Calculated properties

## monoclinic Li3Ce2NpS6 (C2/m)
DFT (r2SCAN) results
electrons per atom (filled shells, Ce 5d): 1.8
electrons per atom (filled shells, Ce 4f): 1.2
band centre from the valence band top (filled shells, Ce 4f): -0.31 eV
electrons per atom (filled shells, Np 6d): 1.9
electrons per atom (filled shells, Np 5f): 4.2
band centre from the valence band top (filled shells, Np 5f): -0.82 eV

## tetragonal La8SiAs5 (I-4)
r²SCAN+rVV10 results
field gradient Vzz (Si): 1.24 ×10²¹ V/m²
field gradient's asymmetry (Si): 0.00

## orthorhombic SrIn4Ga2 (Cmmm)
DFT (r2SCAN) results
field gradient Vzz (Sr): 1.87 ×10²¹ V/m²
field gradient's asymmetry (Sr): 0.66
quadrupole coupling size (Sr): 13.8 MHz
highest NQR line (Sr): 2.22 MHz
field gradient Vzz (Ga): 1.29 ×10²¹ V/m²
field gradient's asymmetry (Ga): 0.76

## monoclinic InRuI6 (C2)
r²SCAN+rVV10 results
site moments (Ru): 0.73 μB

## trigonal BaCaIn2Sn2 (P-3m1)
DFT (r2SCAN) results
states at the Fermi level per eV per atom of its element (Ba 5d): 0.55
states at the Fermi level per eV per atom of its element (Ca 3d): 0.31
states at the Fermi level per eV per atom of its element (In 5s): 0.046
states at the Fermi level per eV per atom of its element (In 5p): 0.24
states at the Fermi level per eV per atom of its element (Sn 5s): 0.014
states at the Fermi level per eV per atom of its element (Sn 5p): 0.29

## tetragonal Hf2MoCo (P4/mmm)
DFT (r2SCAN) results
permittivity at 633 nm (ε1): 2.0
permittivity at 633 nm (ε2): 17

## triclinic C10H9NO6Zn (P-1)
hybrid DFT (HSE06) results
calculated band gap: 4.61 eV

## La2Ni3PdGa4 (P-4m2)
DFT (r2SCAN) results
reflectance (450 nm): 49 %
reflectance (550 nm): 55 %
reflectance (633 nm): 60 %
reflectance (650 nm): 60 %

## Na3CePu3S8 (R-3m)
r²SCAN+rVV10 shifted to the HSE06 gap results
refractive index at 589 nm (across c): 3.08
refractive index at 589 nm (along c): 2.27

## monoclinic Zr6RuIr5 (P2/m)
DFT (r2SCAN) results
width of hyperbolic range: 0.00 eV
mean interband ε2 from 800 to 2500 nm: 37

## PaPt3 (P63/mmc)
DFT (r2SCAN) results
elastic constant (C11): 357 GPa
elastic constant (C12): 188 GPa
elastic constant (C13): 153 GPa
elastic constant (C33): 291 GPa
elastic constant (C44): 38.3 GPa

## YSc2IrO8 (Cmmm)
DFT (r2SCAN) results
bulk over shear modulus: 2.53
longitudinal sound speed: 6.79 km/s
transverse sound speed: 3.46 km/s
mean sound speed: 3.87 km/s
Debye temperature: 497 K
minimum lattice thermal conductivity: 1.4 W/(m K)

## triclinic PtC6N4H12Cl2 (P-1)
r²SCAN+rVV10 results
calculated band gap: 3.08 eV

## monoclinic Mg5Co (C2/m)
DFT (r2SCAN) results
mean spins with what they induce (Co): 1.41 μB

## V4Rh5Pt4 (I4/m)
DFT (r2SCAN) results
plasma frequency: 3.09 eV
rms Fermi velocity: 2.47 ×10⁵ m/s
resistivity times mean free path: 14.1 ×10⁻¹⁶ Ω m²
lowest plasma frequency: 2.61 eV
highest plasma frequency: 3.87 eV
resistivity times mean free path along best axis: 9.57 ×10⁻¹⁶ Ω m²

## hexagonal LaFe3Al2 (P6/mmm)
DFT (r2SCAN) results
bulk modulus: 95 GPa

## CoMn3O8 (R-3m)
r²SCAN+U+rVV10 results
energy above hull: 110 meV/atom
density: 4.71 g/cm³

## SrPtAl (Pnma)
DFT (r2SCAN) results
states at the Fermi level per eV per atom of its element (Sr 4d): 0.39
states at the Fermi level per eV per atom of its element (Pt 5d): 0.23
states at the Fermi level per eV per atom of its element (Al 3p): 0.58

## monoclinic nickel antimony sulfide (P21/c)
DFT (r2SCAN) results
volume: 18.1 Å³/atom
measured: NiSbS (P213): volume = 17.41 Å³/atom (diffraction)

## trigonal NaLiPaI6 (P-31c)
r²SCAN+rVV10 results
electrons per atom (filled shells, Pa 6d): 2.4
electrons per atom (filled shells, Pa 5f): 1.8
band centre from the valence band top (filled shells, Pa 5f): -0.90 eV
electrons per atom (filled shells, I 5p): 5.3
band centre from the valence band top (filled shells, I 5p): -2.62 eV

## monoclinic C14H12N2NiO2 (P21/c)
DFT (r2SCAN) results
r2SCAN gap without the coupling: 1.82 eV

## tetragonal Sr2Ir4SbAs3 (P-4m2)
DFT (r2SCAN) results
interband ε2 (3 eV): 8.1
interband ε2 (5 eV): 7.8

## monoclinic Ag3TaO4 (C2/c)
DFT (r2SCAN) results
formation energy: -1.36 eV/atom

## monoclinic Ag2CuRhF6 (P21/c)
DFT (r2SCAN) results
distance to the next valence band: 0.00 eV